triclinic HfNbSn2S4Se4 (#2) by HSE06+D3(BJ) → DOS within ~0.4 eV of E_F 0.170 states/eV per atom
monoclinic Fr3Cs3H2F4 (#12) by GGA-PBEsol → average electron effective mass 0.42 m_e
Hf6O (P-31m) by r2SCAN-L → DOS within ~0.2 eV of E_F 0.507 states/eV per atom
orthorhombic Ca2Pt2Sn (#71) by GGA-PBEsol → bulk elastic modulus 88 GPa
triclinic AsOF (#2), at 8 GPa by SevenNet-l3i5+D3(BJ) (machine-learned potential) → atomic volume 11.6 A^3/atom
tetragonal Ba2IrO4 (#139), -1.5% uniaxial strain along [110] by HSE06 hybrid DFT → DOS within ~0.2 eV of E_F 0.387 states/eV per atom, E_strain 2.012 meV per atom, uniaxial stress (tension positive) -2.840 GPa
monoclinic Mg2ZrO4 (#12) by GGA-PBEsol → atomic volume 12.9 A^3/atom
orthorhombic Mn2SiSe4 (#65) by r2SCAN+rVV10 → magnetic moment 0.00 μB/atom
monoclinic Sn2Si3 (#8) by r2SCAN+rVV10 → atomic volume 25.1 A^3/atom
rock-salt InSe, +3% uniaxial strain along [001] by DFT-LDA (remark: without LO-TO splitting) → top zone-centre optical mode 119 cm-1; vs lab value: unstrained InSe (gamma (layered), R3m): highest zone-centre phonon 227 cm⁻¹ (Raman)
Al2NP (P3m1), -0.8% biaxial strain in the (11-20) plane by r2SCAN meta-GGA → atomic volume 14.8 A^3/atom
rhombohedral LuGaO3 (#155) by GGA-PBEsol → n_avg (long-wavelength limit, mean over directions) 2.126, extraordinary minus ordinary refractive index -0.074
RbKMg2As2 (P4mm), on the lattice of RbKMg2P2 by DD-RSH-CAM → calculated E_gap 2.33 eV
tetragonal LiBaAlSb2 (#119) by GGA-PBEsol → bulk elastic modulus 41 GPa
orthorhombic MoVB4 (#71) by GGA-PBEsol → atomic volume 8.2 A^3/atom
trigonal Hf2SnSe6 (#164), +1% biaxial strain in the (0001) plane by DFT-LDA (remark: doubtful: the gap is so narrow that the bands may be crossed or inverted) → calculated minimum vertical band gap 0.903 eV